| Formula | Symmetry | Case | Theory | Remark | Result | measured |
|---|---|---|---|---|---|---|
| CaMgPb₂P₄ | I4̄ | - | HSE06 | - | computed smallest direct gap 1.161 eV; hole mass (harmonic mean over directions) 0.338 m_e | - |
| NiFe₂TiO₆ | R3 | - | r2SCAN | doubtful | volume 10 Å³ per atom | - |
| CsCdAlP2 | C2/m | - | HSE06 | - | formation energy -0.4 eV per atom | - |
| Ca₄Au₂S | P2₁/m | - | PBEsol | - | density of states within about 0.4 eV of the Fermi level 0.555 states/eV per atom | - |
| LiCu3ZrTe4 | P-43m | - | HSE06 | - | onset of strong absorption (10 per μm) 2.871 eV; reflectance at 589 nm 24.88 %; refractive index at 589 nm 2.990; extinction coefficient at 589 nm 0.000; refractive index at 193 nm 2.102; extinction coefficient at 193 nm 1.669 | - |
| Ti₂CrN | R3m | - | MACE-MPA-0 (machine-learned potential) | - | volume 12 Å³ per atom | - |
| CoNi₄Cu₃ | P2/m | (001) biaxial strain, ε = +1% | HSE06 | doubtful | energy relative to the unstrained cell 2.041 meV/atom; mean in-plane stress, positive in tension 2.607 GPa | - |
| GdVO4 | I41/amd | +1% uniaxial strain along [110] | PBEsol | - | largest spin moment on one atom 6.784 μB; energy relative to the unstrained cell 0.196 meV/atom; uniaxial stress, positive in tension 0.511 GPa | - |
| RbCu₂Zn₂As₃ | P4̄m2 | - | HSE06 | - | computed band gap 0.0 eV | - |
| CrNi₂Al | Pm3̄m | - | MACE-MPA-0 (machine-learned potential) | not the ground state | formation energy -0.2 eV per atom | - |
| RhPt₅ | P4/mmm | - | LDA | - | density of states within about 0.2 eV of the Fermi level 1.824 states/eV per atom | - |
| eta-AuSn₄ | Ccce | (001) biaxial strain, ε = -1% | r2SCAN | - | volume 25 Å³ per atom | unstrained AuSn4 (Aea2): volume = 24.84 Å³/atom (diffraction) |
| NbSn₃Se₈ | P3m1 | - | LDA | doubtful: it includes the strain energy of another functional's geometry | formation energy -0.4 eV per atom | - |
| Ni₂PdSn₄ | R3̄m | - | PET-OMat-S (machine-learned potential) | - | elastic constant C44 50.47 GPa; Poisson's ratio (Hill average) 0.326; longitudinal speed of sound in a polycrystal 4.167 km/s; transverse speed of sound in a polycrystal 2.118 km/s; elastic Debye temperature 261.9 K | - |
| BaIn₂O₄ | R3̄m | shear strain of +1.8% between the [11̄00] and [112̄0] directions | r2SCAN+D3(BJ) | - | energy relative to the unstrained cell 0.294 meV/atom; shear stress 0.304 GPa | - |
| bromoform (CHBr₃) | P6₃ | at 1.5 GPa | SevenNet-l3i5+D3(BJ) (machine-learned potential) | - | volume 22 Å³ per atom | - |
| W2MnRu3 | P4/mmm | - | PBEsol | not the ground state; doubtful | net magnetic moment 0.1 μB per atom | - |
| BaNi₂Sb₂ | I4/mmm | - | PBEsol | - | computed band gap 0.0 eV | - |
| NaLiMnS2 | Cm | - | PBEsol | - | volume 18 Å³ per atom | - |
| CsInZnSe₂ | Cmme | - | MACE-MPA-0 (machine-learned potential) | - | volume 37 Å³ per atom | - |
| Ge4SeTe3 | Pm | +1.6% uniaxial strain along [100] | r2SCAN+rVV10 | - | longest distance from Te to its first shell of neighbours 3.358 Å; mean transverse strain 0.226 % | - |
| Mn₂CoAl₃ | P4/mmm | (001) biaxial strain, ε = +1.5% | PET-OMat-S (machine-learned potential) | - | energy relative to the unstrained cell 3.705 meV/atom; mean in-plane stress, positive in tension 2.784 GPa | - |
| ordered Sr₂CaSn₀.₅Ge₀.₅S₄ | C2/m | - | PBEsol | - | hole mass (harmonic mean over directions) 0.697 m_e | - |
| Ti₅TaRu₆ | Cmmm | - | AM05 | - | density of states within about 0.4 eV of the Fermi level 0.493 states/eV per atom | - |
| Sc₃InTe₆ | R3m | - | r2SCAN+D3(BJ) | - | density 5.539 g/cm³; mean distance to the nearest neighbour 2.879 Å; lattice constant a 4.156 Å; lattice constant c 61.04 Å; mean distance from the Sc site to its 6 nearest neighbours 2.946 Å | - |
| Na₂MnF₆ | P3̄1m | - | PBEsol | - | computed band gap 2.4 eV | - |
| BSe | Fmm2 | - | HSE06+D3 | - | computed smallest direct gap 4.099 eV | - |
| CoNi | R3̄m | - | r2SCAN+SOC | - | density of states within about 0.2 eV of the Fermi level 0.997 states/eV per atom; largest spin moment on one atom 1.864 μB; largest orbital moment on one atom, in size 0.069 μB | CoNi (alloy, Fm-3m): ordered moment = 1.8 μB (for Co, neutron diffuse scattering) |
| LaSb₂ | P4/nmm | - | rVV10 | - | density of states within about 0.4 eV of the Fermi level 0.718 states/eV per atom | - |
| AgNiRhCl6 | P-31m | - | rev-vdW-DF2 | - | volume 21 Å³ per atom | - |
| Cs3PoF | Pm-3m | - | PBEsol | - | volume 39 Å³ per atom | - |
| Ca₃MgMo₄O₁₆ | C2 | shear strain of +3% between the [001] and [010] directions | PET-MAD-S 1.6 (machine-learned potential) | - | energy relative to the unstrained cell -0.945 meV/atom; shear stress -0.429 GPa | - |